Simulation summary

Compound, Space group, Case, Method, Remark, Result, observed
BiGe2SbSe6, "R3, #146", -, rVV10, -, mean atomic volume 28.1 Å^3/atom, -
Ga5PAs3Sb, Imm2, -, r2SCAN+D3(BJ)-ATM, -, enthalpy of formation -0.38 eV per atom, -
PtTa2, "I4/mcm, #140", -, PET-OMat-S (machine-learned potential), without LO-TO splitting, top zone-centre optical mode 263 cm^-1, -
Al2Ga2N3P, "Cmm2, #35", -, r2SCAN, -, a 6.612 Å; cell parameter along the b axis 6.700 Å; c 4.683 Å; density 4.265 g/cm^3; mean nearest-neighbour (NN) spacing 1.994 Å, -
Ag4BiCu4Sb3, "P-43m, #215", -, PBEsol, -, enthalpy of formation 0.07 eV per atom, -
AsIPb2, "R-3m, #166", -, r2SCAN, -, a 4.430 Å; c 23.54 Å; density 7.673 g/cm^3; mean nearest-neighbour (NN) spacing 3.114 Å, -
CaO6PbTi2, "Amm2, #38", -, r2SCAN, -, bulk modulus 89 GPa, -
CuNiRuTi3, "P4mm, #99", -, r2SCAN, -, mean atomic volume 14.0 Å^3/atom, -
zinc-blende gallium nitride, "F-43m, #216", -, BEEF-vdW, -, mean atomic volume 11.9 Å^3/atom, GaN (P63mc): volume 11.52 Å³/atom (diffraction)
Al2Ga4N4PSb, "Cm, #8", -, r2SCAN+SOC, -, enthalpy of formation -0.41 eV per atom, -
Cs2MgGeCl6, Fm-3m, on the lattice of Cs2CdGeCl6, HSE06, without LO-TO splitting, top zone-centre optical mode 242 cm^-1, -
Pb4S4SeZn, "R3m, #160", -, TASK, -, hole effective mass mh* harmonically averaged over directions 0.511 m_e, -
Ba2RuS6Sr, "R-3, #148", -, AM05, not the ground state, net magnetization 0.26 μB per atom, -
Cs2KNaOI2, Immm, -, B3LYP+SOC, -, calculated Eg 3.14 eV, -
Ba5SrTe2Se4, C2/m, -, SevenNet-l3i5 (machine-learned potential), -, enthalpy of formation -1.97 eV per atom, -
LuLaC2, R-3m, on the lattice of LuLaO2, MS0, doubtful, average electron speed at the Fermi level 2.633 10⁵ m/s, -
Au2LiNaPb2Te4, "P2, #3", -, optB86b-vdW, -, enthalpy of formation -0.42 eV per atom, -
SrPt3In2, P6/mmm, -, HISS, -, electronic DOS in a window of about ±0.2 eV centered on the Fermi energy 0.258 states/eV per atom; G_VRH 60.97 GPa; VRH-averaged elastic modulus E 156.4 GPa; elastic stiffness coefficient c11 182.9 GPa; elastic stiffness coefficient c12 60.19 GPa; elastic stiffness coefficient c13 85.97 GPa, -
AgCdCuS3SeSn, "P1, #1", -, PBEsol, doubtful: the gap is so narrow that the bands may be crossed or inverted, calculated Eg 0.03 eV, -
Ca3SiO5 (tricalcium silicate), "P-43m, #215", -, MACE-MPA-0+D3(BJ) (machine-learned potential), -, enthalpy of formation -3.21 eV per atom, "Ca3SiO5 (phase not stated): formation enthalpy -2929.2 kJ/mol, or -3.3732 eV/atom (single crystal, 298 K)"
CuNiTe, "F-43m, #216", under an applied pressure of 15 GPa, SevenNet-l3i5 (machine-learned potential), without LO-TO splitting, top zone-centre optical mode 212 cm^-1, -
SrZnO2 (strontium zinc oxide), "R-3m, #166", -, SevenNet-l3i5 (machine-learned potential), -, elastic stiffness coefficient c44 4.61 GPa; νH 0.387, -
ZnGa2SiO6, P-3m1, on the lattice of ZnGa2GeO6, HSE06+D3(BJ), -, calculated Eg 2.00 eV, -
BiCsHY, "P3m1, #156", in the unit cell of CsInBiH, SCAN0, -, calculated Eg 3.15 eV, -